First-principles data

* orthorhombic MgHg2Se2Te (Imm2): r2SCAN (remark: without LO-TO splitting) highest Γ-point phonon frequency 278 1/cm
* TaTi2SiC4 (P3m1), -1.6% uniaxial strain along [0001]: HSE06 (remark: without LO-TO splitting) highest Γ-point phonon frequency 783 1/cm
* wurtzite InP: PBEsol (remark: without LO-TO splitting) highest Γ-point phonon frequency 327 1/cm; vs experiment: InP (zinc blende, F-43m): highest zone-centre phonon = 305 cm⁻¹ (single crystal, 300 K, Raman scattering)
* trigonal K6O2Te (P-31m): LDA (remark: without LO-TO splitting) highest Γ-point phonon frequency 333 1/cm
* tetragonal ordered Ta0.2Nb0.8 (I4/mmm): PET-OMAD-S (machine-learned potential) (remark: without LO-TO splitting) highest Γ-point phonon frequency 197 1/cm
* rhombohedral AlB4N5 (R3m), pressure: 5 GPa: r2SCAN (remark: without LO-TO splitting) highest Γ-point phonon frequency 1282 1/cm
* NaLiZrF6 (P312): PET-MAD-S 1.6 (machine-learned potential) (remark: without LO-TO splitting) highest Γ-point phonon frequency 572 1/cm
* BaBi2ZrO6 (R-3), at 1.5 GPa: r2SCAN (remark: without LO-TO splitting) highest Γ-point phonon frequency 647 1/cm
* tetragonal CaCo2SiSb (I4mm), +2.4% biaxial strain parallel to (001): HSE06 (remark: without LO-TO splitting) highest Γ-point phonon frequency 359 1/cm
* tetragonal PNO (P-4): PBEsol (remark: without LO-TO splitting) highest Γ-point phonon frequency 1257 1/cm
* orthorhombic SnGe4Si (Imm2): GFN1-xTB (tight binding) (remark: without LO-TO splitting) highest Γ-point phonon frequency 338 1/cm
* Rb4GaBr5 (I4): PBEsol (remark: without LO-TO splitting) highest Γ-point phonon frequency 116 1/cm